{"formula": "ordered Mg₀.₂Zn₀.₈O (100)", "sg": "C2/m", "case": "slab thickness = 13.0 Å", "xc": "HSEsol", "electron affinity [eV]": 4.46, "experiment": "Mg0.2Zn0.8O (P63mc): electron affinity = 3.7 eV (film, UPS and UV-vis Tauc gap)"}
{"formula": "ordered PbSe₀.₈Te₀.₂ (100)", "sg": "C2/m", "case": "slab thickness = 18.9 Å", "xc": "HSE06@PBE", "electron affinity [eV]": 3.83}